Computed values

AlGaHf in Imma | r2SCAN meta-GGA | average DOS within approximately ±0.2 eV of the Fermi level 0.268 states/eV per atom | orientationally averaged unscreened plasma frequency 2.155 eV | orientationally averaged ρλ figure of merit 45.81 10⁻¹⁶ Ω m²
TiHfCN in P4mm | MACE-MPA-0 (machine-learned potential) | C44 155.1 GPa | Voigt-Reuss-Hill Poisson ratio ν_VRH 0.232 | v_L (polycrystal) 7.297 km/s | polycrystalline transverse sound velocity 4.309 km/s | Debye temperature from elastic constants 636.5 K; vs expt.: TiHfCN (alloy, Fm-3m): Poisson's ratio 0.21 (sound velocity)
CaMg₂I₆ in C2/m | HSE06 hybrid DFT | computed minimum direct energy gap 4.508 eV
SnAl₂MgO₆ in P-3m1 | SOGGA11 | hole effective mass m_h* harmonically averaged over directions 1.549 mₑ
Sc₄HgAs₄Se in R3m, +3% [11-20] uniaxial strain, lateral dimensions fixed | SevenNet-l3i5 (machine-learned potential) | total energy per atom referenced to zero strain 5.046 meV atom⁻¹ | longitudinal stress in uniaxial tension (+) or compression (−) 1.855 GPa
thortveitite-type V₂Cd₂O₇ | PET-OMAD-S (machine-learned potential) | bulk modulus B 91 GPa
ZnCd₂SeTe₂ in P3m1 | DFT (PBEsol) | C13 31.35 GPa | C33 82.14 GPa | C44 14.09 GPa | Voigt-Reuss-Hill Poisson ratio ν_VRH 0.339 | v_L (polycrystal) 3.471 km/s | polycrystalline transverse sound velocity 1.712 km/s
1T-HfSe2 in P-3m1 | r²SCAN+rVV10 | unit-cell parameter a 3.749 Å | lattice parameter c 6.210 Å | calculated density 7.391 g/cm^3 | average nearest-neighbour interatomic distance 2.666 Å | d_min(Se–first shell) 2.666 Å | largest Se–ligand distance in the first coordination shell 2.666 Å; vs expt.: a = 3.748 Å (CdI2 type), density 7.46 g/cm³